Simulation summary

We ran PBE on Co2Ag2AlAs (P3m1) (+4.5% uniaxial strain along [0001]) and found that its V/N is 15.8 Å^3/atom. We ran MACE-MPA-0 (machine-learned potential) on Cd₅HgSe₆ (P3̄m1, no. 164) (at 1 GPa) and found that its V/N is 23.5 Å^3/atom. When PtNiAgCu₅ (Pmm2, no. 25) is calculated with SevenNet-0 (machine-learned potential), the V/N is 12.9 Å^3/atom. When L21 LuCu₂In is calculated with SevenNet-0 (machine-learned potential), the V/N is 17.6 Å^3/atom. As measured, LuCu2In (Fm-3m) has a volume of 17.24 Å³/atom (diffraction). When LaTaO4 (P-4m2) is calculated with r²SCAN, the V/N is 12.5 Å^3/atom. Measurements on LaTaO4 (Cmc21) find a volume of 13.70 Å³/atom (diffraction). When HfSnO₄ (Pmn2₁, no. 31) is calculated with SevenNet-0 (machine-learned potential), the V/N is 12.7 Å^3/atom. When Si₅C₃Ge₂ (R3m, no. 160) ((0001) biaxial strain, ε = -1%) is calculated with PET-MAD-S 1.6 (machine-learned potential), the V/N is 13.7 Å^3/atom. We ran PBE on HfTaSiGe (Pmm2, no. 25) and found that its V/N is 17.3 Å^3/atom.